{"compound": "hexagonal BN", "space_group": "P-6m2, #187", "system": "+1% uniaxial strain parallel to [11-20]", "method": "LDA", "remark": "without LO-TO splitting", "maximum zone-center phonon frequency (no LO-TO splitting) [cm⁻¹]": 1408, "observed": "unstrained BN (hexagonal, P63/mmc): highest zone-centre phonon = 1370 cm⁻¹ (Lorentz oscillator parameters from literature infrared data)"}
{"compound": "zinc-blende GaBi", "method": "PBEsol", "density [g/cc]": 7.288, "mean nearest-neighbour distance [Å]": 2.742, "lattice parameter a [Å]": 6.333, "mean distance d_avg of the 4 nearest atoms from the Bi site [Å]": 2.742}
{"compound": "Cd6STe5", "space_group": "Cm", "method": "PET-OMat-S (machine-learned potential)", "atomic volume [Å³ per atom]": 34.5}
{"compound": "Ti3Ir3GeSi2", "space_group": "P-6", "system": "+2% biaxial strain in the (0001) plane", "method": "PBEsol", "lattice parameter a [Å]": 6.456, "unit-cell edge length c [Å]": 3.691, "density [g/cc]": 10.58, "mean nearest-neighbour distance [Å]": 2.515, "shortest Si–X distance (X in the first shell) [Å]": 2.437, "longest Si bond length in the first coordination shell [Å]": 2.694}
{"compound": "orthorhombic Fe-Co-Mn compound Fe3Co2Mn", "space_group": "Cmmm, #65", "method": "PBE", "electronic density of states near the Fermi level (within about 0.2 eV) [states/eV per atom]": 0.755, "spin polarization near the Fermi level [%]": 26.49, "highest spin magnetic moment among all atomic sites [μ_B]": 2.659}
{"compound": "In3PAs2", "space_group": "P3m1", "system": "+2% uniaxial strain along [0001]", "method": "PBE", "average transverse strain [%]": -0.419}
{"compound": "rhombohedral magnesium zinc oxide Mg3Zn4O7", "space_group": "R3m, #160", "system": "biaxially strained by +2% in the (11-20) plane", "method": "SevenNet-l3i5 (machine-learned potential)", "E_strained − E_unstrained [meV atom⁻¹]": 6.589, "average of the two in-plane principal stresses (tension taken as positive) [GPa]": 4.273}
{"compound": "tetragonal Hf4CP4", "space_group": "I4/mmm, #139", "system": "biaxially strained by -1.2% in the (001) plane", "method": "PBEsol", "atomic volume [Å³ per atom]": 23.1}
{"compound": "orthorhombic EuFe6Ge4Si2", "space_group": "Cmcm, #63", "method": "PBE+U", "formation energy per atom [eV per atom]": -0.21}
{"compound": "L12 PtNi3", "space_group": "Pm-3m", "system": "at 8 GPa", "method": "LDA", "net magnetization [μB per atom]": 0.48, "observed": "PtNi3 (Cu3Au type, Pm-3m) at ambient pressure: saturation moment per atom = 0.415 μB (0 K, ordered state)"}
{"compound": "monoclinic niobium oxide Nb5O12", "space_group": "C2, #5", "system": "biaxially strained by +1.6% in the (100) plane", "method": "PBE", "remark": "doubtful: the average over energy may be far from the value at the Fermi level itself, and can even change the other way", "electronic density of states near the Fermi level (within about 0.4 eV) [states/eV per atom]": 0.265}
{"compound": "rhombohedral scandium indium gallium oxide Sc2InGaO6", "space_group": "R3, #146", "method": "GW (G0W0 from PBE)", "computed lowest direct bandgap [eV]": 4.746}
{"compound": "tetragonal europium iridium germanide EuIr2Ge2", "space_group": "I4/mmm, #139", "method": "PBE", "atomic volume [Å³ per atom]": 18.6}
{"compound": "Nb3V3As2", "space_group": "R32", "system": "+0.8% uniaxial strain along [11-20]", "method": "SevenNet-l3i5 (machine-learned potential)", "atomic volume [Å³ per atom]": 15.5}
{"compound": "monoclinic Cu3GeO4", "space_group": "Cm, #8", "system": "at a pressure of 12 GPa", "method": "rev-vdW-DF2", "lattice parameter a [Å]": 4.245, "b-axis lattice constant [Å]": 4.116, "density [g/cc]": 7.117, "mean nearest-neighbour distance [Å]": 1.992, "longest Ge bond length in the first coordination shell [Å]": 2.087, "relative change in volume ΔV/V_0 [%]": -14.99}
{"compound": "rhombohedral Hf2Zr2C3N", "space_group": "R-3m, #166", "system": "biaxially strained by -1.2% in the (0001) plane", "method": "PBE", "electronic density of states near the Fermi level (within about 0.2 eV) [states/eV per atom]": 0.175, "E_strained − E_unstrained [meV atom⁻¹]": 6.135, "average of the two in-plane principal stresses (tension taken as positive) [GPa]": -6.620}
{"compound": "trigonal zirconium niobium nitride Zr5NbN6", "space_group": "P-3m1, #164", "system": "using the Ti5NbN6 cell parameters", "method": "r2SCAN", "electronic density of states near the Fermi level (within about 0.4 eV) [states/eV per atom]": 0.272}
{"compound": "rhombohedral Zr-Mo-Ga-Sn compound Zr3Mo3GaSn", "space_group": "R3, #146", "method": "PBEsol", "electronic density of states near the Fermi level (within about 0.2 eV) [states/eV per atom]": 1.120}
{"compound": "trigonal Hg4Zn4S3Te5", "space_group": "P3m1, #156", "system": "+3.6% uniaxial strain parallel to [1-100]", "method": "Stillinger-Weber (force field)", "atomic volume [Å³ per atom]": 27.4}
{"compound": "tetragonal Cs2LiSbBr6", "space_group": "P4/mmm, #123", "method": "LDA", "formation energy per atom [eV per atom]": -1.55}
{"compound": "TaMo", "space_group": "Pm-3m", "method": "PBEsol", "atomic volume [Å³ per atom]": 16.3}
{"compound": "RuPt", "space_group": "P4/mmm", "system": "+1.6% biaxial strain in the (001) plane", "method": "r2SCAN", "remark": "without LO-TO splitting", "maximum zone-center phonon frequency (no LO-TO splitting) [cm⁻¹]": 198}
{"compound": "tetragonal potassium cadmium antimonide KCdSb", "space_group": "P4/nmm, #129", "system": "-0.75% uniaxial strain parallel to [110]", "method": "PBEsol", "remark": "doubtful", "lowest q = 0 optical phonon frequency ν_opt (minus sign if imaginary) [cm⁻¹]": 33.96}
{"compound": "tetragonal Mg2SSe", "space_group": "P-4m2, #115", "system": "+2% biaxial strain in (001), no Poisson relaxation", "method": "LDA", "⟨ε_∞⟩": 4.478, "n_∞ (orientational average)": 2.116, "optical anisotropy Δn (n_e − n_o)": -0.002}